First-principles data

[MACE-MPA-0 (machine-learned potential)] Ba3Ti2SnO9 (space group Cmmm) (remark: without LO-TO splitting): ω_max(Γ) = 694 1/cm
[PBE] ZnTe (remark: without LO-TO splitting): ω_max(Γ) = 169 1/cm [experimental value: highest zone-centre phonon = 177 cm⁻¹ (zinc blende, single crystal, 300 K, off-resonance Raman)]
[PBEsol] Sn2SSe (space group P4/mmm), +0.8% uniaxial strain along [100] (remark: without LO-TO splitting): ω_max(Γ) = 98 1/cm
[SevenNet-0 (machine-learned potential)] rhombohedral Ni4GeSi3 (space group No. 146) (remark: without LO-TO splitting): ω_max(Γ) = 344 1/cm
[SevenNet-0 (machine-learned potential)] Ba2AlTaO6 (space group P4/mmm) (remark: without LO-TO splitting): ω_max(Γ) = 666 1/cm
[PBEsol] rhombohedral In2Ga3P5 (space group No. 160) (remark: without LO-TO splitting): ω_max(Γ) = 373 1/cm
[PBE] rhombohedral BaTiO3 (space group No. 160), -1% uniaxial strain along [0001] (remark: without LO-TO splitting): ω_max(Γ) = 528 1/cm [experimental value: unstrained BaTiO3 (R3m): highest zone-centre phonon = 522 cm⁻¹ (single crystal, Raman scattering)]
[SevenNet-0+D3(BJ) (machine-learned potential)] monoclinic SnSiO4 (space group No. 3) (remark: without LO-TO splitting): ω_max(Γ) = 1030 1/cm
[PET-OMat-S (machine-learned potential)] YAu2Tl (space group Fm-3m), at 0.5 GPa (remark: without LO-TO splitting): ω_max(Γ) = 96 1/cm
[PBE] rock-salt LiCl (space group No. 225) (remark: without LO-TO splitting): ω_max(Γ) = 168 1/cm [experimental value: LiCl (Fm-3m): highest zone-centre phonon = 201 cm⁻¹ (film, far-infrared transmission)]
[PBEsol] InP, +1.2% biaxial strain in the (001) plane (remark: without LO-TO splitting): ω_max(Γ) = 293 1/cm [experimental value: unstrained InP (zinc blende, F-43m): highest zone-centre phonon = 302 cm⁻¹ (confocal micro-Raman)]
[LDA] tetragonal KBiO2 (space group No. 99) (remark: without LO-TO splitting): ω_max(Γ) = 337 1/cm
[PBEsol] hexagonal BaSi2 (space group No. 191) (remark: without LO-TO splitting): ω_max(Γ) = 433 1/cm [experimental value: BaSi2 (orthorhombic, Pnma): highest zone-centre phonon = 486 cm⁻¹ (film, Raman microscopy)]
[r2SCAN] cubic OsPb (space group No. 198) (remark: without LO-TO splitting): ω_max(Γ) = 177 1/cm
[PBEsol] willemite-II Si3N4, -1.5% biaxial strain in the (001) plane, other dimensions held (remark: without LO-TO splitting): ω_max(Γ) = 955 1/cm [experimental value: unstrained Si3N4 (P63/m): highest zone-centre phonon = 1047 cm⁻¹ (Raman)]
[PBEsol] orthorhombic HgBe4SSe4 (space group No. 44) (remark: without LO-TO splitting): ω_max(Γ) = 588 1/cm
[r2SCAN] rock-salt PbS (remark: without LO-TO splitting): ω_max(Γ) = 47 1/cm [experimental value: highest zone-centre phonon = 65.04 cm⁻¹ (300 K, zone-centre TO phonon)]
[PET-OMat-S+D3(BJ) (machine-learned potential)] AsSb3Se2Te4 (space group R3m) (remark: without LO-TO splitting): ω_max(Γ) = 192 1/cm
[GFN1-xTB (tight binding)] h-BN (space group No. 194), -1.6% uniaxial strain along [11-20] (remark: without LO-TO splitting): ω_max(Γ) = 1299 1/cm [experimental value: unstrained BN (hexagonal, P63/mmc): highest zone-centre phonon = 1370 cm⁻¹ (Lorentz oscillator parameters from literature infrared data)]
[PBEsol] Li2NbBiO6 (space group R-3) (remark: without LO-TO splitting): ω_max(Γ) = 752 1/cm
[GFN1-xTB (tight binding)] rhombohedral PbSi5N8 (space group No. 166) (remark: without LO-TO splitting): ω_max(Γ) = 735 1/cm
[PET-OMat-S+D3(BJ) (machine-learned potential)] orthorhombic MgZnO2 (space group No. 26), +1% uniaxial strain along [100] (remark: without LO-TO splitting): ω_max(Γ) = 554 1/cm
[PET-OMat-S (machine-learned potential)] trigonal NaLiS2 (space group No. 156) (remark: without LO-TO splitting): ω_max(Γ) = 450 1/cm
[MACE-MPA-0 (machine-learned potential)] rhombohedral InGa3Sb4 (space group No. 160) (remark: without LO-TO splitting): ω_max(Γ) = 196 1/cm